Computed values

MgZn7S7Se (P3m1), As substituting for S (site 6 of 7), 1 in 21 by DFT (r2SCAN) -> lattice parameter a 3.857 Å, lattice parameter c 25.40 Å, average of the 4 shortest interatomic distances from the doping site 2.401 Å, per-atom volume change ΔV/V0 0.608 %
CoPt3Se6 (R-3) by vdW-DF-C09 -> formation enthalpy -0.15 eV atom⁻¹
Ni1 Pt3 Ta1 (C2/c), (1 1 0) facet, 8.5 Å slab by DFT (PBEsol) -> density of states within about 0.2 eV of the Fermi energy 0.925 states/eV per atom
K1 Rb1 Se5 (Cm), (0 1 0) facet, 8.4 Å slab by hybrid DFT (HSE06) -> surface energy 0.17 J/m2
Ge5 Si1 Sn4 (Cm), In_Sn defect (site 2 of 4), 1 out of 12 by DFT (r2SCAN) -> lattice parameter a 14.13 Å, unit-cell edge length b 4.193 Å, lattice parameter c 10.48 Å, average of the 4 shortest interatomic distances from the doping site 2.620 Å, per-atom volume change ΔV/V0 -0.234 %
Al1 Ba1 Ga4 Zn2 (Immm) by PET-MAD-S 1.6 (machine-learned potential) -> shear modulus (VRH average) 27.93 GPa, isotropic Young's modulus in the Voigt–Reuss–Hill (VRH) scheme 71.61 GPa, highest Γ-point phonon frequency of the simulation cell 317.6 cm^-1, Poisson's ratio from the Hill-averaged bulk and shear moduli 0.282, longitudinal wave velocity of the polycrystalline aggregate 3.934 km/s, polycrystalline shear wave velocity 2.169 km/s
S4 Sn1 W1 (P1) by rVV10 -> lattice parameter a 3.424 Å, unit-cell edge length b 6.173 Å, lattice parameter c 6.558 Å, ρ 5.459 g/cm³, mean nearest-neighbor separation 2.463 Å, average nearest-neighbor distance for sulfur atoms 2.433 Å
digallium pentatelluride (Cmc21) by hybrid DFT (HSE06) -> computed bandgap energy 1.25 eV [measured: Ga2Te5 (I4/m): smallest direct gap 1.36 eV (film, optical absorption corrected for scattering)]
Y6ScInN8 (P2/m), neutral Sc interstitial, 32-atom cell by DFT (r2SCAN) (remark: doubtful: the result may have an error that comes from the set-up or the analysis) -> maximum host-atom displacement 2.031 Å
Ca4H2F2BrCl3 (Fmm2) by HSE06+D3(BJ) -> formation enthalpy -2.58 eV atom⁻¹
S3 Se2 Te1 Zr3 (P3m1), P_Se defect (site 2 of 2), doped with 7.14% phosphorus by r2SCAN+SOC -> density of states within about 0.4 eV of the Fermi energy 0.175 states/eV per atom
palladium monosulfide (P63/mmc) by PBEsol+DMFT -> computed bandgap energy 0.00 eV [measured: PdS (P42/m): band gap 1.6 eV (approximate, n-type)]
germanium carbide (P2/m), O_i⁰ defect, 32-atom cell, Ge-rich growth conditions by vdW-DF-cx (remark: doubtful: it includes the strain energy of another functional's geometry) -> defect formation energy -1.75 eV
Cd4 Hg2 S1 Se5 (R3), Al_Hg defect (site 1 of 2), 1 out of 4 by BLYP (remark: doubtful: it includes the strain energy of another functional's geometry) -> ΔE_sub -1.12 eV
pyrite-type PbO2 (Pa-3), (001) surface, 5.4 Å film by DFT (PBEsol) -> IP 7.48 eV
CoPd3Ni4 (I4/mmm), (100) surface, 5.5 Å film by DFT (r2SCAN) -> net magnetic moment μ 0.80 Bohr magnetons per atom
Au3 K1 Sn3 (Pmmn), (0 1 0) facet, 11.5 Å slab by hybrid DFT (HSE06) -> computed bandgap energy 0.00 eV
Te4 Tl4 Zr1 (C2/m), (1 1 0) facet, 8.1 Å slab by hybrid DFT (HSE06) -> computed smallest direct gap 1.611 eV
ScTaO4 (Pmn21), (100) surface, 7.8 Å film by DFT (PBEsol) -> computed bandgap energy 4.57 eV
Au1 Ni6 Zn5 (P2/m), (0 0 1) facet, 12.5 Å slab by DFT (r2SCAN) (remark: doubtful: the cells may differ in a second way, such as a distortion that only some of them made, so their differences needn't come from the stated change) -> mean nearest-neighbor separation 2.469 Å, slab thickness d between the centres of the outermost atoms 11.07 Å, smallest interatomic separation 2.441 Å
Ge3Si3N8 (P3), Al substituting for Ge (site 1 of 2), 1 in 6 by DFT (r2SCAN) -> total magnetization of the cell 1 μB, maximum site-projected spin moment 0.309 μB
Mg6 S4 Se1 Te1 (P1) by PET-MAD-S 1.6 (machine-learned potential) -> formation enthalpy -1.52 eV atom⁻¹
Hf2 In1 N1 Ti1 (P4/mmm), In_Ti⁰ defect, 30-atom supercell by hybrid DFT (HSE06) (remark: doubtful) -> total magnetization of the cell 3 μB, maximum site-projected spin moment 0.540 μB
KNaAl2Si2 (P4mm), Sn substituting for Al, 1 in 16 by AM05 -> computed E_gap (HOMO-LUMO) 0.000 eV
Au5Al, (10-10) film, about 13 Å thick ({11-20} on the underlying hexagonal axes) by hybrid DFT (HSE06) (remark: doubtful) -> workfunction 4.88 eV
Al2 Mg7 Zn2 (C2/m) by r2SCAN-L (remark: doubtful: it includes the strain energy of another functional's geometry) -> formation enthalpy 0.00 eV atom⁻¹
Ba1 Co1 O6 Os1 (P312) by DFT (r2SCAN) -> lattice parameter a 5.085 Å, lattice parameter c 5.645 Å
wurtzite-derived Zn2PN3, Sn_Zn defect, 1 out of 12 by DFT (PBEsol) -> ΔE_sub 3.42 eV
ScO (P63/mmc) by DFT (PBEsol) -> density of states within about 0.4 eV of the Fermi energy 0.315 states/eV per atom
ScAgGa (P63/mmc), Ta substituting for Sc, 1 in 12 by DFT (r2SCAN) -> ΔE_sub 1.57 eV
O8 Sr1 Te1 V2 (C2/m) by r2SCAN+rVV10 -> mean atomic volume 15.2 Å³/atom [measured: O8 Sr1 Te1 V2 (P-1): volume 14.86 Å³/atom (293 K, diffraction)]
Ag2 Ni1 Zn5 (I4/mmm), Va_Ni⁰ defect, 32-site supercell, all Δμ = 0 relative to the elemental phases by vdW-DF2 (remark: doubtful: it includes the strain energy of another functional's geometry) -> defect formation energy 0.13 eV